First-principles data

At the PET-OMat-S (machine-learned potential) level, CoCrGe<sub>2</sub> [P2<sub>1</sub>, monoclinic] shows a shear modulus (Hill average) of 73.61 GPa, a Young's modulus (Hill average) of 187.9 GPa, a Poisson's ratio (Hill average) of 0.276, a longitudinal speed of sound in a polycrystal of 5.436 km/s, a transverse speed of sound in a polycrystal of 3.021 km/s and an elastic Debye temperature of 424.0 K.

At the MACE-MPA-0 (machine-learned potential) level, MnPd<sub>2</sub>Pt<sub>2</sub>Ru<sub>3</sub> [Pmmm, orthorhombic] (remark: not the ground state) shows a shear modulus (Hill average) of 114.3 GPa, a Young's modulus (Hill average) of 294.9 GPa, a Poisson's ratio (Hill average) of 0.290, a longitudinal speed of sound in a polycrystal of 5.293 km/s, a transverse speed of sound in a polycrystal of 2.880 km/s and an elastic Debye temperature of 392.5 K.

According to PBEsol, Cd<sub>4</sub>S<sub>2</sub>SeTe [P3m1, trigonal] (remark: doubtful) has a shear modulus (Hill average) of 11.56 GPa, a Young's modulus (Hill average) of 32.28 GPa, an elastic constant C11 of 66.06 GPa, an elastic constant C12 of 50.50 GPa, an elastic constant C13 of 37.77 GPa and an elastic constant C33 of 84.71 GPa.

According to PET-OMat-S (machine-learned potential), Pb2Si3C5 [Cm] has a shear modulus (Hill average) of 113.9 GPa and a Young's modulus (Hill average) of 272.3 GPa.

According to PET-OMat-S (machine-learned potential), Ag<sub>3</sub>Co<sub>2</sub>PdSn<sub>2</sub> [Pm, monoclinic] has a shear modulus (Hill average) of 25.10 GPa and a Young's modulus (Hill average) of 69.43 GPa.

According to EAM (force field), CoFe<sub>2</sub>Ni<sub>4</sub>Pt [Pmmm, orthorhombic] has a shear modulus (Hill average) of 59.80 GPa, a Young's modulus (Hill average) of 160.9 GPa, a Poisson's ratio (Hill average) of 0.345, a longitudinal speed of sound in a polycrystal of 4.797 km/s, a transverse speed of sound in a polycrystal of 2.333 km/s and an elastic Debye temperature of 347.3 K.

At the MACE-MPA-0 (machine-learned potential) level, Ba<sub>3</sub>OPb [Pm-3m, cubic] (on the lattice of Sr3PbO) shows a shear modulus (Hill average) of 38.89 GPa, a Young's modulus (Hill average) of 99.87 GPa, an elastic constant C11 of 140.3 GPa, an elastic constant C12 of 45.46 GPa, an elastic constant C44 of 34.05 GPa and a Poisson's ratio (Hill average) of 0.284.

At the CHGNet 0.3.0 (machine-learned potential) level, BiO<sub>3</sub>Ru [R3c, rhombohedral] (at 5 GPa) shows a shear modulus (Hill average) of 27.25 GPa, a Young's modulus (Hill average) of 77.96 GPa, an elastic constant C11 of 266.7 GPa, an elastic constant C12 of 224.6 GPa, an elastic constant C13 of 162.0 GPa and an elastic constant C33 of 174.8 GPa.

At the SevenNet-l3i5+D3(BJ) (machine-learned potential) level, NaSbSe<sub>2</sub> [R-3m, rhombohedral] (on the lattice of NaAsSe2) shows a shear modulus (Hill average) of 23.09 GPa, a Young's modulus (Hill average) of 62.06 GPa, an elastic constant C11 of 107.4 GPa, an elastic constant C12 of 53.28 GPa, an elastic constant C13 of 48.99 GPa and an elastic constant C33 of 84.08 GPa.

At the SevenNet-0 (machine-learned potential) level, MnCoAs4 [P2/m] shows a shear modulus (Hill average) of 37.16 GPa, a Young's modulus (Hill average) of 102.3 GPa, a Poisson's ratio (Hill average) of 0.376, a longitudinal speed of sound in a polycrystal of 5.071 km/s, a transverse speed of sound in a polycrystal of 2.258 km/s and an elastic Debye temperature of 302.9 K.

According to MACE-MPA-0 (machine-learned potential), AuInSb<sub>2</sub> [P-4m2, tetragonal] has a shear modulus (Hill average) of 7.40 GPa, a Young's modulus (Hill average) of 21.00 GPa, an elastic constant C11 of 64.17 GPa, an elastic constant C12 of 26.01 GPa, an elastic constant C13 of 39.55 GPa and an elastic constant C33 of 47.87 GPa.

According to GFN1-xTB (tight binding), GaN has a shear modulus (Hill average) of 52.92 GPa, a Young's modulus (Hill average) of 134.5 GPa, an elastic constant C11 of 175.8 GPa, an elastic constant C12 of 64.60 GPa, an elastic constant C13 of 49.38 GPa and an elastic constant C33 of 201.0 GPa. In experiments on it, the shear modulus is 118 GPa, the Young's modulus is 295 GPa (nanoindentation), the C11 is 374 GPa (wurtzite), the C12 is 145 GPa (single crystal, 300 K), the C13 is 106 GPa (wurtzite) and the C33 is 398 GPa (single crystal, 300 K).

At the MACE-MPA-0 (machine-learned potential) level, monoclinic Bi$_{2}$ScAlO$_{6}$ [C2/m] shows a shear modulus (Hill average) of 71.78 GPa, a Young's modulus (Hill average) of 177.0 GPa, a Poisson's ratio (Hill average) of 0.233, a longitudinal speed of sound in a polycrystal of 5.259 km/s, a transverse speed of sound in a polycrystal of 3.102 km/s and an elastic Debye temperature of 434.7 K.

At the PET-OMat-S (machine-learned potential) level, PdPtSi<sub>2</sub> [P2<sub>1</sub>/m, monoclinic] shows a shear modulus (Hill average) of 65.04 GPa and a Young's modulus (Hill average) of 171.5 GPa.

At the MACE-MPA-0 (machine-learned potential) level, Ag<sub>3</sub>LiO<sub>2</sub> [R-3m, rhombohedral] shows a shear modulus (Hill average) of 6.94 GPa, a Young's modulus (Hill average) of 20.05 GPa, an elastic constant C11 of 70.49 GPa, an elastic constant C12 of 60.26 GPa, an elastic constant C13 of 52.52 GPa and an elastic constant C33 of 72.16 GPa.

At the MACE-MPA-0 (machine-learned potential) level, HfO<sub>6</sub>SnZn<sub>2</sub> [R3, rhombohedral] shows a shear modulus (Hill average) of 78.87 GPa, a Young's modulus (Hill average) of 197.2 GPa, an elastic constant C11 of 277.3 GPa, an elastic constant C12 of 107.6 GPa, an elastic constant C13 of 70.54 GPa and an elastic constant C33 of 174.1 GPa.

At the PET-OMat-S (machine-learned potential) level, Co<sub>3</sub>PtSi<sub>2</sub>V<sub>2</sub> [Pm, monoclinic] shows a shear modulus (Hill average) of 50.69 GPa, a Young's modulus (Hill average) of 138.3 GPa, a Poisson's ratio (Hill average) of 0.364, a longitudinal speed of sound in a polycrystal of 5.195 km/s, a transverse speed of sound in a polycrystal of 2.399 km/s and an elastic Debye temperature of 346.8 K.

According to PET-OMat-S (machine-learned potential), CsCl-type AlRh has a shear modulus (Hill average) of 92.50 GPa, a Young's modulus (Hill average) of 238.7 GPa, an elastic constant C11 of 288.4 GPa, an elastic constant C12 of 140.1 GPa, an elastic constant C44 of 107.3 GPa and a Poisson's ratio (Hill average) of 0.290.

At the SevenNet-0+D3(BJ) (machine-learned potential) level, AlAsGaSb [P3m1, trigonal] shows a shear modulus (Hill average) of 19.55 GPa, a Young's modulus (Hill average) of 52.54 GPa, an elastic constant C11 of 85.88 GPa, an elastic constant C12 of 42.55 GPa, an elastic constant C13 of 38.10 GPa and an elastic constant C33 of 95.78 GPa.

At the EAM (force field) level, Pd shows a shear modulus (Hill average) of 49.38 GPa, a Young's modulus (Hill average) of 136.6 GPa, an elastic constant C11 of 232.8 GPa, an elastic constant C12 of 175.7 GPa and an elastic constant C44 of 71.29 GPa. As measured, it has a shear modulus of 46.15 GPa (cubic, 298 K), a Young's modulus of 123 GPa (polycrystal, conventional grain size), a C11 of 222.13 GPa (single crystal, 293 K, ultrasonic), a C12 of 176.04 GPa (fcc, single crystal, 300 K, adiabatic) and a C44 of 71.37 GPa (single crystal, 293 K, ultrasonic).

According to EAM (force field), CuTi [P6<sub>3</sub>/mmc, hexagonal] (remark: doubtful: it relaxed to a cell whose proportions differ from the given one's by over 8%) has a shear modulus (Hill average) of 31.15 GPa, a Young's modulus (Hill average) of 84.32 GPa, an elastic constant C11 of 133.7 GPa, an elastic constant C12 of 96.27 GPa, an elastic constant C13 of 55.08 GPa and an elastic constant C33 of 183.4 GPa. In the lab, CuTi (amorphous) shows a Young's modulus of 96.7 GPa (293 K).

According to LDA, ordered In<sub>0.5</sub>Ga<sub>0.5</sub>Sb [P3m1, trigonal] (remark: doubtful) has a shear modulus (Hill average) of 26.56 GPa, a Young's modulus (Hill average) of 67.65 GPa, an elastic constant C11 of 87.18 GPa, an elastic constant C12 of 33.60 GPa, an elastic constant C13 of 25.03 GPa and an elastic constant C33 of 106.7 GPa.

At the PBE+D3(BJ) level, Hf<sub>3</sub>S<sub>4</sub>Se<sub>2</sub> [P-3m1, trigonal] shows a shear modulus (Hill average) of 26.78 GPa, a Young's modulus (Hill average) of 64.74 GPa, an elastic constant C11 of 128.2 GPa, an elastic constant C12 of 22.00 GPa, an elastic constant C13 of 9.01 GPa and an elastic constant C33 of 43.97 GPa.

According to GFN1-xTB (tight binding), ordered Sn<sub>0.25</sub>Si<sub>0.75</sub>C [P3m1, trigonal] has a shear modulus (Hill average) of 118.8 GPa, a Young's modulus (Hill average) of 297.1 GPa, an elastic constant C11 of 394.8 GPa, an elastic constant C12 of 128.6 GPa and an elastic constant C13 of 80.74 GPa.